Calculated properties

Formula & Symmetry & System & Functional & Remark & Maximum zone-center phonon frequency (no LO-TO splitting) [1/cm] & experiment \\
\hline
Ag2HgSiSe3Te & Cm & +1.5% biaxial strain in the (001) plane & PBEsol & without LO-TO splitting & 383 & - \\
ordered GaP0.8Sb0.2 & I-4m2 & - & PET-OMAD-S (machine-learned potential) & without LO-TO splitting & 357 & - \\
Zr2PbGeS6Se2 & Cm & +1% biaxial strain in the (100) plane, other dimensions held & PET-MAD-S 1.6+D3(BJ) (machine-learned potential) & without LO-TO splitting & 526 & - \\
YSc2InN & P4/mmm & - & r²SCAN & without LO-TO splitting & 472 & - \\
rhombohedral graphite (C) & R-3m & at 3 GPa & rev-vdW-DF2 & doubtful: the k-mesh, or the interpolation on it, may be too coarse; without LO-TO splitting & 1567 & C (diamond, Fd-3m) at ambient pressure: highest zone-centre phonon = 1332.3 cm⁻¹ (Raman) \\
Au4Si & I-42m & -1.5% uniaxial strain along [110] & HSE06 & without LO-TO splitting & 316 & - \\
NaCaP & P-62m & - & PBEsol & without LO-TO splitting & 292 & - \\
CdMnSe2 & Pmm2 & - & HSE06 & not the ground state; without LO-TO splitting & 235 & - \\
Ba2CrSbO6 & Fm-3m & - & r²SCAN & without LO-TO splitting & 743 & - \\
HfZrTi2S8 & P3m1 & -3% uniaxial strain along [11-20] & r2SCAN+D3(BJ) & without LO-TO splitting & 388 & - \\
NaLi2AgI4 & I-42m & -3% uniaxial strain along [110] & PBEsol & without LO-TO splitting & 290 & - \\
TaPtSe3Te & Cm & -2.4% biaxial strain in the (100) plane & r2SCAN+D3(BJ) & without LO-TO splitting & 265 & - \\
roquesite (CuInS2) & - & -2% biaxial strain in the (100) plane & r²SCAN & without LO-TO splitting & 325 & unstrained CuInS2 (I-42d): highest zone-centre phonon = 328 cm⁻¹ (infrared spectroscopy) \\
TaCu5 & Cmmm & - & PBEsol & without LO-TO splitting & 228 & - \\
In2AlAs2Bi & Cm & on the lattice of In2AlAs2Sb & PBEsol & without LO-TO splitting & 349 & - \\
BaAuSn & P63/mmc & +1.5% biaxial strain in the (11-20) plane, other dimensions held & PET-MAD-S 1.6 (machine-learned potential) & without LO-TO splitting & 136 & - \\